Calculated properties

According to r²SCAN, CsRbBr2 [P-3m1] has a calculated minimum direct energy gap of 4.844 eV.
At the MS2 level, an isolated sheet of GeBiSbTe4 shows a calculated minimum direct energy gap of 0.621 eV.
At the PBE+D3(BJ) level, 1T-hafnium disulfide shows a calculated minimum direct energy gap of 1.794 eV.
In the lab, unstrained Se (P3221) shows a smallest direct gap of 1.95 eV (at an unstated temperature). At the r2SCAN+rVV10 level, trigonal selenium [P3221] (uniaxial [11-20] strain of -2.25%) (remark: doubtful: it relaxed to a cell whose proportions differ from the given one's by over 8%) shows a calculated minimum direct energy gap of 1.138 eV.